| crystal | symmetry | system | functional | calculated band gap [eV] | observed |
|---|---|---|---|---|---|
| BaMn$_2$O$_5$Sr | No. 26 | FM ordering | hybrid DFT (HSE06) | 1.4 | - |
| ordered SrHf$_{0.5}$Zr$_{0.5}$O$_3$ | No. 38 | - | DFT (LDA) | 3.5 | - |
| Cd2Zn3S3Se2 | R3m | - | DFT (LDA) | 1.0 | - |
| ordered SnS$_{1.5}$Se$_{0.5}$ | No. 156 | biaxially strained by +1.5% in the (0001) plane | HSE06@PBE | 1.3 | - |
| I$_6$LiSbTl$_2$ | No. 225 | - | DFT (PBEsol) | 1.7 | - |
| Mg5Cd2O7 | R-3m | on the lattice of Mg5Zn2O7 | optB88-vdW | 2.8 | - |
| MoSeTe | - | sheet | HSE06@PBE | 1.7 | - |
| ScGe2SbS5 | P3m1 | - | HSEsol | 1.0 | - |
| ordered Ga$_{0.25}$Al$_{0.75}$N | No. 215 | biaxially strained by +0.8% in the (001) plane | PBE+D3 | 3.4 | Ga0.25Al0.75N (alloy, wurtzite, P63mc): band gap 5.25 eV (film, 300 K, deep-UV photoluminescence) |
| zinc-blende SnC | F-43m | +1.6% uniaxial strain along [110] | WC | 0.6 | - |
| CaCdCo$_4$O$_8$ | No. 216 | - | DFT (LDA) | 0.5 | - |
| ordered Cd$_{0.25}$Hg$_{0.25}$Zn$_{0.5}$S | No. 156 | - | revPBE | 0.8 | - |